Calculated properties

Compound & Space group & System & Theory & Remark & Result & lab value \\
\hline
MnCo2Pt9 & P4/mmm & - & PBEsol & - & net magnetization 0.82 μB per atom & - \\
In$_{2}$O$_{3}$ & C2/m & at 5 GPa & SCAN+rVV10 & - & theoretical smallest direct gap 1.330 eV & In2O3 (bixbyite, Ia-3) at ambient pressure: band gap = 2.9 eV (direct) \\
Ti$_{2}$Cl$_{3}$Br$_{3}$ & Amm2 & +3% biaxial strain in the (010) plane & HSE06+D3(BJ) & - & theoretical smallest direct gap 1.652 eV & - \\
C$_{4}$H$_{8}$N$_{3}$O$_{4}$P & P1 & at 1.5 GPa & LDA & - & theoretical smallest direct gap 3.313 eV & - \\
CSe$_{2}$ & Pna2$_{1}$ & - & mBEEF & doubtful: it includes the strain energy of another functional's geometry & energy difference ΔE with respect to the Pnma phase 0.16 meV atom⁻¹ & - \\
TaCsI$_{6}$ & C2/m & - & PET-OMat-S (machine-learned potential) & - & lowest zone-center optical phonon frequency (negative if imaginary) 17.28 cm^-1 & - \\
Fe$_{4}$LaCaGe$_{4}$ & P4/mmm & - & SevenNet-0 (machine-learned potential) & - & atomic volume 17.5 Å^3/atom & - \\
Ga4Al3N2As5 & Imm2 & - & LDA & doubtful: it includes the strain energy of another functional's geometry & ΔH$_{f}$ -0.39 eV/atom & - \\
Cd$_{4}$HfSc$_{3}$ & P4/mmm & on the lattice of Sc3HfZn4 & r2SCAN+SOC & doubtful: the average over energy may be far from the value at the Fermi level itself, and can even change the other way & N(E) within ~0.2 eV of E$_{F}$ 0.891 states/eV per atom & - \\
ZnIr$_{3}$Nb$_{2}$ & P4/mmm & - & MACE-MPA-0 (machine-learned potential) & - & atomic volume 15.5 Å^3/atom & - \\
HfCl$_{4}$ & P2/c & -1% biaxial strain in the (001) plane & SCAN & - & theoretical smallest direct gap 4.306 eV & - \\
CsCl3 & R-3m & - & PBEsol+D3(BJ) & - & lowest zone-center optical phonon frequency (negative if imaginary) 37.14 cm^-1 & - \\
Zr$_{2}$SeS & Aem2 & - & PET-OMat-S (machine-learned potential) & - & atomic volume 19.5 Å^3/atom & - \\
ZnCd$_{3}$Te$_{2}$Se$_{2}$ & Cm & P1 order with 50% unlike pairs & r²SCAN & - & electron band mass 0.10 m₀ & - \\
Ga$_{2}$Pt$_{2}$ScAg & P-3m1 & - & SCAN & - & N(E) within ~0.2 eV of E$_{F}$ 0.339 states/eV per atom & - \\
Fe6Cu3PdNi2 & P4/mmm & - & HISS & - & net magnetization 1.69 μB per atom & - \\
Ga$_{2}$Mn$_{2}$S$_{5}$ & P-3m1 & spins alternating (11-20) planes & r2SCAN+rVV10 & - & net magnetization 0.00 μB per atom & - \\
ZrPtSe$_{3}$Te & Pm & - & r2SCAN+rVV10 & - & ΔH$_{f}$ -0.87 eV/atom & - \\
Zn2In2S5 & R3m & -1.5% biaxial strain in the (11-20) plane & r2SCAN+D3(BJ) & - & strain-induced change in total energy 3.354 meV atom⁻¹; average of the two in-plane principal stresses (tension taken as positive) -1.588 GPa & - \\
Cu2CdSnTe4 & Ama2 & - & SevenNet-l3i5 (machine-learned potential) & - & Voigt–Reuss–Hill shear modulus 14.08 GPa; Young's modulus E in the Hill approximation 37.97 GPa; Voigt-Reuss-Hill Poisson ratio ν$_{VRH}$ 0.348; polycrystalline P-wave velocity 3.224 km s⁻¹; aggregate shear-wave velocity V$_{S}$ 1.555 km s⁻¹; θ$_{D}$ from the mean sound velocity 165.7 K & - \\
PbSb$_{2}$O$_{6}$ & P-31m & +1.5% uniaxial strain along [1-100] & HSE06@PBE & - & theoretical band gap E$_{g}$ 2.99 eV & PbSb2O6 (P-31m): optical gap = 3.54 eV (taking the edge as indirect, at an unstated temperature, by diffuse reflectance, on a powder) \\
Au$_{4}$MgAs$_{2}$ & P4$_{2}$/mnm & on the lattice of MgAu4P2 & r2SCAN-L & - & theoretical band gap E$_{g}$ 0.00 eV & - \\
GeIBr$_{2}$ & C2/m & - & HSE06+D3 & - & cell length a 7.240 Å; b lattice parameter 12.04 Å; cell length c 8.202 Å; theoretical density 3.545 g/cm³; mean nearest-neighbour distance 2.345 Å; β angle of the conventional unit cell 109.6 deg & - \\
Ba1 Bi2 Ge1 & Cmcm & - & PBEsol & doubtful & N(E) within ~0.2 eV of E$_{F}$ 0.385 states/eV per atom & - \\
AlCaBr$_{6}$ & Fm-3m & - & HSE03 & - & N(E) within ~0.2 eV of E$_{F}$ 0.924 states/eV per atom & - \\
GaPt$_{6}$Nb & P4/mmm & - & PET-OMat-S (machine-learned potential) & - & C44 85.63 GPa; Voigt-Reuss-Hill Poisson ratio ν$_{VRH}$ 0.340; polycrystalline P-wave velocity 4.275 km s⁻¹; aggregate shear-wave velocity V$_{S}$ 2.105 km s⁻¹; θ$_{D}$ from the mean sound velocity 281.0 K & - \\
AlGa$_{2}$NSb$_{2}$ & P3m1 & - & LDA & - & N(E) within ~0.4 eV of E$_{F}$ 0.236 states/eV per atom & - \\
Pt$_{6}$IrFe & I4/mmm & - & rMS-RPBEl & - & N(E) within ~0.2 eV of E$_{F}$ 0.761 states/eV per atom; spin polarisation in the vicinity of the Fermi level 8.85 %; largest single-site spin moment (m$_{max}$) 3.399 Bohr magnetons & - \\
Au$_{3}$InSbBi & P2$_{1}$/m & - & PBEsol & - & cell length a 7.104 Å; b lattice parameter 4.325 Å; cell length c 8.894 Å; theoretical density 12.74 g/cm³; mean nearest-neighbour distance 2.791 Å; β angle of the conventional unit cell 98.69 deg & - \\
VNbI$_{6}$ & P-31m & - & r2SCAN+D3(BJ) & - & cell length a 7.147 Å; cell length c 6.519 Å; theoretical density 5.214 g/cm³; mean nearest-neighbour distance 2.800 Å; minimum distance from Nb to its nearest neighbors 2.798 Å; maximum distance from Nb to its first-shell neighbors 2.798 Å & - \\
SnSi$_{3}$C$_{2}$Ge$_{2}$ & Cm & at 3 GPa & PET-OMat-S (machine-learned potential) & - & atomic volume 16.0 Å^3/atom & - \\
Al$_{4}$B$_{2}$As$_{5}$Sb & P3m1 & - & rSCAN & doubtful: it includes the strain energy of another functional's geometry & ΔH$_{f}$ -0.16 eV/atom & - \\